DFT results

Formula & Symmetry & Case & Method & Remark & Result & lab value \\
\hline
KIO$_3$ & R3, no. 146 & S$_{O}$ defect (site 2 of 4), on 1 of 24 sublattice sites & HISS & doubtful: the cell isn't fully relaxed & computed widest band gap in the vicinity of the Fermi level 4.531 eV; computed HOMO-LUMO energy gap ΔE$_{HL}$ 4.531 eV & undoped KIO3 (P1): optical gap = 4.02 eV (single crystal, 298 K, optical absorption edge) \\
NdCu2In & Fm-3m & - & DFT-PBEsol & - & volume 18.4 Å³/atom & volume = 19.10 Å³/atom (diffraction) \\
UNi$_4$Zn & F$\bar{4}$3m, no. 216 & neutral V$_{Ni}$ defect, vs. pure elements, 24 atoms/cell & DFT-PBEsol & - & formation energy E$_f$ 1.65 eV & - \\
VFe4Pt5 & P4/mmm & (110) surface, 7.6 Å film & DFT (r2SCAN) & - & near-Fermi-level density of states (DOS, window half-width ≈ 0.2 eV) 0.854 states/eV per atom; DOS spin polarization near E$_F$ -34.06 %; maximum site-projected spin moment 3.497 μB & - \\
La$_2$Pt$_3$InGe$_4$ & P$\bar{4}$m2, no. 115 & neutral Ge$_{Pt}$ defect (5-fold site), vs. pure elements, 30 atoms/cell & SG4 & doubtful: it includes the strain energy of another functional's geometry & formation energy E$_f$ 1.63 eV & - \\
WMoRhAl5 & P4/mmm, No. 123 & zinc-for-aluminum substitution (Zn_Al) (next to 6 Al, 2 Mo, 2 Rh and 2 W), 1 in 20 & DFT (r2SCAN) & - & lattice constant a 3.812 Å; lattice parameter c 8.130 Å; mean dopant-site bond length (CN = 12) 2.747 Å; relative change in volume per atom -0.231 % & - \\
Nb$_8$Rh & I4/mmm, no. 139 & neutral V$_{Nb}$ defect (next to 13 Nb and 1 Rh), 27-atom supercell, Rh-rich conditions & hybrid DFT (HSE06) & doubtful: it includes the strain energy of another functional's geometry & formation energy E$_f$ 3.08 eV & - \\
HfRuRhIn & F$\bar{4}$3m, no. 216 & neutral Ru$_{Hf}$ defect, vs. pure elements, 32 atoms/cell & DFT (LDA) & doubtful: it includes the strain energy of another functional's geometry & formation energy E$_f$ 4.19 eV & - \\
MnFe$_3$Ni$_2$ & P4mm, no. 99 & (110) face, film thickness 8.0 Å & DFT (r2SCAN) & - & near-Fermi-level density of states (DOS, window half-width ≈ 0.2 eV) 0.532 states/eV per atom; DOS spin polarization near E$_F$ -48.62 %; maximum site-projected spin moment 4.096 μB & - \\
Pb$_3$SnS$_4$ & C2/m, no. 12 & (010) face, film thickness 4.1 Å & r2SCAN+SOC & - & valence band maximum below the vacuum level 4.99 eV & - \\
wolframite-type ScTaO$_4$ & - & - & DD-r2SCANH & - & computed widest band gap in the vicinity of the Fermi level 6.578 eV; computed HOMO-LUMO energy gap ΔE$_{HL}$ 6.578 eV & - \\
SrPtAl$_2$ & R$\bar{3}$m, no. 166 & (11$\bar{2}$0) face, film thickness 8.6 Å & DFT-PBEsol & - & specific surface energy 1.23 J/m^2 & - \\
Ta$_3$TiVC$_5$ & R3m, no. 160 & neutral v$_{V}$ defect, vs. pure elements, 40 atoms/cell & hybrid DFT (HSE06) & doubtful: it includes the strain energy of another functional's geometry & formation energy E$_f$ 4.84 eV & - \\
SnGe$_2$ & Imma, no. 74 & (110) face, H-capped slab of thickness 9.9 Å & vdW-DF3-opt2 & - & CBM depth below vacuum 3.93 eV & - \\
Li$_3$NbO$_4$ & I$\bar{4}$3m, no. 217 & Ni$_{Li}$ defect, on 1 of 12 sublattice sites & TASK & - & net spin magnetisation per cell 1.002 μB; maximum site-projected spin moment 1.046 μB & - \\
Au2Ga2Sb & P63/mmc & neutral Sb-on-Au antisite, 30-atom cell, from the pure elements & WC & doubtful: it includes the strain energy of another functional's geometry & formation energy E$_f$ 0.79 eV & - \\
ordered Sn$_{0.5}$Si$_{2.5}$N$_4$ & F$\bar{4}$3m, no. 216 & - & AFQMC & - & cohesive energy of the solid 5.584 eV atom⁻¹ & - \\
Sb2SSe2 & Cm & - & DFT (LDA) & - & incompressibility 49 GPa & - \\
ordered RbMg$_{0.5}$Cd$_{0.5}$F$_3$ & Fm$\bar{3}$m, no. 225 & neutral V$_{Rb}$ defect, 30-site supercell & r2SCAN+D4 & - & net spin magnetisation per cell 1 μB; maximum site-projected spin moment 0.077 μB & - \\
CsKSiH$_6$ & F$\bar{4}$3m, no. 216 & (110) face, film thickness 11.4 Å & PBEsol+D3(BJ) & - & valence band maximum below the vacuum level 4.02 eV & - \\
MgTaRuCo & F$\bar{4}$3m, no. 216 & neutral Co$_{Mg}$ defect, 32-site supercell & DFT-PBEsol & - & average outward displacement of the defect's nearest neighbors -0.021 Å; max. displacement of host atoms 0.036 Å & - \\
Zr$_2$RuZn & P4/mmm, no. 123 & Pt$_{Ru}$ defect, on 1 of 8 sublattice sites & r2SCAN+SOC & doubtful: it includes the strain energy of another functional's geometry & substitution energy -0.34 eV & - \\
Sr$_2$Cu$_2$ZnO$_2$Se$_2$ & I4/mmm, no. 139 & (100) face, film thickness 6.0 Å & hybrid DFT (HSE06) & - & specific surface energy 0.83 J/m^2 & - \\
ordered Sn$_{0.5}$Ge$_{0.5}$Te & Fdd2, no. 43 & (100) face, film thickness 10.8 Å & HISS+SOC & - & computed E$_g$^dir 0.502 eV & - \\